When beta-TaNO in P2₁/c is calculated with PET-OMat-S (machine-learned potential), the volume is 11 Å³/atom. As measured, TaNO (P21/c) has a volume of 10.76 Å³/atom (diffraction). We ran DFT (LDA) on Pt3Au5 in P4mm (remark: doubtful: it includes the strain energy of another functional's geometry) and found that its energy of formation is 0.1 eV/atom. When GeCSn₆ in Cm is calculated with DFT (r2SCAN), the density of states within about 0.2 eV of the Fermi level is 0.179 states/eV per atom. We ran DFT (r2SCAN) on SnSi₇C₈ in P3m1 (remark: doubtful: it includes the strain energy of another functional's geometry) and found that its energy of formation is -0.1 eV/atom. We ran hybrid DFT (HSE06) on KScTi2O6 in P4/mmm (on the lattice of KScHf2O6) and found that its calculated band gap is 2.6 eV. We ran hybrid DFT (HSE06) on Cs2PdI6 in Fm-3m (+1% uniaxial strain along [110]) and found that its calculated band gap is 0.5 eV. We ran DFT (r2SCAN) on B2 MgSc in Pm3̄m (constrained to the MgLu lattice) (remark: without LO-TO splitting) and found that its top optical phonon is 236 cm-1. When Si2GeO6 in C222 is calculated with DFT-PBEsol, the calculated smallest direct gap is 4.410 eV. When Y2Zr3Al3 in Amm2 (+1% biaxial strain in the (010) plane) is calculated with DFT-PBE, the longest distance from Al to its first shell of neighbours is 3.405 Å and the strain normal to the (010) plane is -1.282 %. We ran DFT (r2SCAN) on Zr2FeBiTe2 in P-4m2 and found that its density of states within about 0.2 eV of the Fermi level is 0.519 states/eV per atom, its spin polarisation near the Fermi level is -10.10 % and its largest spin moment on one atom is 2.800 μB. We ran CHGNet 0.3.0 (machine-learned potential) on Cu₃TeS₃Cl in R3m ((101̄0) in-plane biaxial strain of -0.8%) and found that its energy relative to the unstrained cell is 0.163 meV/atom and its mean in-plane stress, positive in tension is -0.216 GPa. When a 2D form of SnGe₃Se₄ is calculated with DFT-PBE, the lattice constant a is 4.045 Å, the lattice constant b is 8.657 Å, the mean distance to the nearest neighbour is 2.581 Å, the height between the outermost atoms is 2.771 Å, the shortest distance from Se to its first shell of neighbours is 2.530 Å and the longest distance from Se to its first shell of neighbours is 3.102 Å. When CdSnZnO₃ in Pmm2 is calculated with DFT (r2SCAN), the volume is 17 Å³/atom. We ran PBE+D3(BJ) on W₃MoS₂Te₆ in Pm (P = 2 GPa) and found that its density of states within about 0.4 eV of the Fermi level is 0.316 states/eV per atom. We ran DFT-PBEsol on CdZn9 in Amm2 and found that its volume is 15 Å³/atom. When wurtzite InAs in P63mc is calculated with PBE+D3(BJ), the volume is 28 Å³/atom. In the lab, InAs (F-43m) shows a volume of 27.79 Å³/atom (diffraction). When Zn₂SnSiO₆ in R3 (strained +2.25% in shear between [0001] and [11̄00]) is calculated with DFT-PBE, the energy relative to the unstrained cell is 1.377 meV/atom and the shear stress is 1.907 GPa. We ran DFT-PBE on cubic ZrN and found that its density of states within about 0.2 eV of the Fermi level is 0.325 states/eV per atom and its mean Fermi velocity is 10.37 10⁵ m/s. We ran PBE0 on GaAlN2 in P3m1 and found that its calculated smallest direct gap is 4.664 eV. When TaNb3S4Se4 in P3m1 is calculated with PBE+D3(BJ) (remark: doubtful), the density of states within about 0.4 eV of the Fermi level is 0.686 states/eV per atom. When KNaTaNbO₆ in Pmmm is calculated with SevenNet-l3i5 (machine-learned potential), the volume is 13 Å³/atom. When ScZr₃Si₄ in Imm2 ((001) in-plane biaxial strain of +3%) is calculated with DFT-PBE, the longest distance from Sc to its first shell of neighbours is 2.948 Å and the strain normal to the (001) plane is -1.254 %. We ran DFT-PBEsol on Pb₂ZrNbO₆ in P4mm and found that its volume is 14 Å³/atom. When Pb₂SeTe in R3̄m is calculated with DFT-PBE, the volume is 33 Å³/atom.